In experiments on HfO2 (P21/c), the volume is 11.53 Å³/atom (diffraction). Within GGA-PBE, monoclinic HfO2 (P2_1/c) is found to have a mean atomic volume of 12 Å3/atom.

As measured, unstrained K2NaAlF6 (Fm-3m) has a volume of 13.36 Å³/atom (diffraction). elpasolite (K2NaAlF6) (-0.75% biaxial strain in the (111) plane) was studied in LDA, where its mean atomic volume equals 12 Å3/atom.

Experiment gives CdS (F-43m) a volume of 24.81 Å³/atom (diffraction). Within GGA-PBE, rock-salt CdS (Fm-3m) is found to have a mean atomic volume of 21 Å3/atom.

Within r²SCAN, delafossite AgTaN2 (R-3m) is found to have a mean atomic volume of 13 Å3/atom.

As measured, CsHgBr3 (Pm-3m) has a volume of 38.42 Å³/atom (diffraction). Within GGA-PBEsol, CsHgBr3 (Pm-3m) is found to have a mean atomic volume of 34 Å3/atom.

As measured, unstrained GaN (P63mc) has a volume of 11.52 Å³/atom (diffraction). wurtzite GaN (P63mc) (-0.5% biaxial strain in the (0001) plane) was studied in GGA-PBEsol, where its mean atomic volume equals 11 Å3/atom.

Within GFN1-xTB (tight binding), CoPtNi2Si4 (Pm) (+1.6% uniaxial strain along [100]) (remark: doubtful: it relaxed to a cell whose proportions differ from the given one's by over 8%) is found to have a mean atomic volume of 14 Å3/atom.

Within PET-OMAD-S (machine-learned potential), ordered Hf0.5Zr0.5O2 (Pc) (-1.6% biaxial strain in the (001) plane) is found to have a mean atomic volume of 11 Å3/atom.

ordered Mg0.25Cd0.25Zn0.5Te (Cm) (-1.5% biaxial strain in the (001) plane) was studied in GGA-PBEsol, where its mean atomic volume equals 30 Å3/atom.

Within AM05, ordered BeSn0.5Si0.5N2 (I-4) is found to have a mean atomic volume of 10 Å3/atom.

Measurements on unstrained BAs (F-43m) find a volume of 13.63 Å³/atom (diffraction). Within GFN1-xTB (tight binding), BAs (P6_3/mmc) (-1% biaxial strain in the (0001) plane) is found to have a mean atomic volume of 17 Å3/atom.

In experiments on NbO2 (I41/a), the volume is 11.59 Å³/atom (diffraction). rutile NbO2 was studied in r²SCAN, where its mean atomic volume equals 12 Å3/atom.

ordered Ba0.5Sr0.5Ga4 (C2/m) was studied in RPBE, where its mean atomic volume equals 24 Å3/atom.

In the lab, unstrained NiSi2 (Fm-3m) shows a volume of 13.17 Å³/atom (diffraction). fluorite-type NiSi2 (+2% uniaxial strain along [111]) was studied in GGA-PBE, where its mean atomic volume equals 14 Å3/atom.

IrPt (Cmmm) was studied in GGA-PBEsol, where its mean atomic volume equals 15 Å3/atom.

Within LDA, HfVTiO6 (P3m1) (at 10 GPa) is found to have a mean atomic volume of 9 Å3/atom.